hybrid DFT (HSE06) gives SnAg₂Ni₅ in I4/mmm, #139 (fixed Ni₅Cu₂Sn cell) a theoretical energy gap of 0.00 eV.

DFT-LDA gives C2H6Zn in P21/c (at 2 GPa) a m_h* (harmonic average over directions) of 1.482 m_e.

hybrid DFT (HSE06) gives VSc₂AsO₈ in I4̄, #82 ([001] axis strained uniaxially by -1%) a m_e* of 3.22 m_e.

DFT (r2SCAN) predicts that Ba2PdAu3Ga4 in P-4m2 has an elastic constant C33 of 90.34 GPa, an elastic constant C44 of 22.03 GPa, a ν_H of 0.359, a longitudinal sound speed in the polycrystalline material of 3.252 km/s, a polycrystalline transverse sound velocity of 1.525 km/s and a Debye temperature from elastic constants of 181.2 K.

DFT (r2SCAN) predicts that Cu₅PtCo in R3m, #160 (under biaxial strain of +2.4% in the (0001) plane, other dimensions fixed) has a magnetic moment per atom of 0.26 μB per atom.

r2SCAN+D3(BJ) gives PtTiTe₄ in P3̄m1, #164 a ΔE_f of -0.62 eV per atom.

DFT (PBEsol) predicts that Al₄InAs₄Sb in I4̄m2, #119 (at 4 GPa) has a median of the energy distribution of optical transitions of 4.059 eV.

DFT (PBEsol) gives MoMgF₆ in R3̄, #148 an atomic volume of 15.1 Å³ per atom.

hybrid DFT (HSE06) gives cadmoselite (cadmium selenide) an atomic volume of 29.0 Å³ per atom. As measured, it has a volume of 28.05 Å³/atom (diffraction).

vdW-DF predicts that SnHf₂GeO₈ in Cmmm, #65 has an atomic volume of 12.5 Å³ per atom.

PBEsol+D3(BJ) predicts that CH₃I in P2₁/c, #14 has a ΔE_f of -0.21 eV per atom.

GLLB-SC gives C10H6Tl2F4N4 in C2/m (at 3 GPa) a m_e* of 1.67 m_e.

hybrid DFT (HSE06) predicts that tungsten phosphide (WP) in I4₁md, #109 (remark: doubtful: it includes the strain energy of another functional's geometry) has a ΔE_f of -0.40 eV per atom.

DFT (PBEsol) predicts that NbFeBiSrO₆ in R3, #146 (-0.75% equibiaxial strain in (0001)) has an atomic volume of 12.7 Å³ per atom.

hybrid DFT (HSE06) predicts that lacunar spinel GaTi₄S₈ has a theoretical energy gap of 0.00 eV.

rev-vdW-DF2 gives Bi₂CaS₄ in R3̄m, #166 a G_H of 24.09 GPa, a VRH Young's modulus of 59.75 GPa, an elastic constant C11 of 93.30 GPa, an elastic constant C12 of 26.24 GPa and an elastic constant C13 of 21.79 GPa.